DFT results

BEEF-vdW gives Hg3AsS4Cl (space group P63mc, No. 186) a volume of 28 Å³/atom.

HSE06+D3 gives cobalt triantimonide (space group Im-3, No. 204) a volume of 22 Å³/atom. When it is measured, the volume is 23.69 Å³/atom (diffraction).

r²SCAN predicts that zirconium trisulfide (space group P21/m, No. 11) has a volume of 22 Å³/atom.

r2SCAN+D4 gives hcp cadmium (space group P63/mmc, No. 194) a volume of 22 Å³/atom. Experimentally, Cd (P63/mmc) has a volume of 21.59 Å³/atom (diffraction).

r²SCAN predicts that SrBi2O6 (space group P-31m, No. 162) has a volume of 16 Å³/atom. Experimentally, SrBi2O6 (P-31m) has a volume of 15.77 Å³/atom (diffraction).

RPBE gives monoclinic lithium metaborate a volume of 10 Å³/atom. When it is measured, the volume is 9.26 Å³/atom (diffraction).

vdW-DF-cx predicts that K2AgVS4 (space group Fddd, No. 70) has a volume of 25 Å³/atom. Experiment gives K2AgVS4 (Fddd) a volume of 26.18 Å³/atom (diffraction).

revPBE predicts that cesium chromate (space group Pnma, No. 62) has a volume of 25 Å³/atom. In experiments on Cs2CrO4 (Pnma), the volume is 20.71 Å³/atom (diffraction).

r2SCAN+D3 predicts that hexagonal FeGe (space group P6/mmm) has a volume of 14 Å³/atom. In the lab, FeGe (P213) shows a volume of 12.89 Å³/atom (diffraction).

r2SCAN0 gives sodium nitrite (space group Imm2, No. 44) a volume of 13 Å³/atom. Experimentally, it has a volume of 13.00 Å³/atom (30 K, diffraction).

PBEsol gives CsLu7Se11 (space group Cmce, No. 64) a volume of 28 Å³/atom. Experimentally, CsLu7Se11 (Cmce) has a volume of 28.19 Å³/atom (293 K, diffraction).

PBEsol gives C15 NbCr2 a volume of 14 Å³/atom. Experimentally, it has a volume of 14.13 Å³/atom (diffraction).

LDA predicts that NdPt2 (space group Fd-3m, No. 227) has a volume of 19 Å³/atom. In the lab, it shows a volume of 18.98 Å³/atom (diffraction).

LDA gives calcium metavanadate (space group C2/m, No. 12) a volume of 13 Å³/atom.

PET-OMat (a learned potential that was trained on PBE), at its own relaxed structure and not DFT's gives Ti4O7 (space group P-1) a volume of 11 Å³/atom. Experiment gives Ti4O7 (P-1) a volume of 10.59 Å³/atom (diffraction).

rev-vdW-DF2 gives magnesium indium sulfide (space group Imma, No. 74) a volume of 22 Å³/atom. As measured, MgIn2S4 (Fd-3m) has a volume of 21.80 Å³/atom (diffraction).

r2SCANh gives iron trigallide (space group P42/mnm, No. 136) a volume of 15 Å³/atom. Measurements on it find a volume of 16.07 Å³/atom (diffraction).

PBEsol predicts that cochromite (cobalt chromite) has a volume of 10 Å³/atom. In the lab, it shows a volume of 10.34 Å³/atom (diffraction).

optB88-vdW gives Sn4As3 (space group R-3m, No. 166) a volume of 26 Å³/atom. Experiment gives it a volume of 24.76 Å³/atom (diffraction).

r2SCAN+D4 gives Be2(BO3)(OH) (space group Pbca, No. 61) a volume of 8 Å³/atom. Experiment gives it a volume of 8.27 Å³/atom (diffraction).

PBE+U predicts that chromium(III) sulfate (space group R-3, No. 148) has a volume of 13 Å³/atom. Measurements on Cr2(SO4)3 (R-3) find a volume of 12.30 Å³/atom (diffraction).

BLYP predicts that silver iodide (space group F-43m, No. 216) has a volume of 40 Å³/atom. In the lab, it shows a volume of 34.31 Å³/atom (diffraction).

HSE06+D3 predicts that Li2Pd3B (space group P4332, No. 212) has a volume of 12 Å³/atom. Experiment gives it a volume of 12.83 Å³/atom (diffraction).

PBE+D3 gives CsYHgSe3 (space group Cmcm, No. 63) a volume of 31 Å³/atom. Measurements on CsYHgSe3 (Cmcm) find a volume of 30.65 Å³/atom (153 K, diffraction).

HSE06+D3 gives CsCl-type thallium bromide (space group Pm-3m, No. 221) a volume of 30 Å³/atom. As measured, it has a volume of 31.52 Å³/atom (diffraction).

r2SCAN+D3 predicts that B2 ScAg (space group Pm-3m, No. 221) has a volume of 19 Å³/atom. Measurements on ScAg (Pm-3m) find a volume of 19.86 Å³/atom (diffraction).

HSE06+D3 gives zirconia (space group P42/nmc, No. 137) a volume of 11 Å³/atom. In the lab, it shows a volume of 11.16 Å³/atom (diffraction).

PBEsol gives (NH4)6Sb4(SO4)3F12 (space group P3) a volume of 10 Å³/atom.

revPBE gives Ti2InC (space group P63/mmc, No. 194) a volume of 15 Å³/atom.

HSE06 predicts that farringtonite (magnesium phosphate) has a volume of 12 Å³/atom. In the lab, Mg3(PO4)2 (P21/c) shows a volume of 10.99 Å³/atom (diffraction).

r²SCAN gives Cu3CdTi4O12 (space group Im-3, No. 204) a volume of 10 Å³/atom. Experimentally, it has a volume of 10.09 Å³/atom (diffraction).

B3LYP gives α-chromium a volume of 14 Å³/atom. Experimentally, it has a volume of 11.99 Å³/atom (diffraction).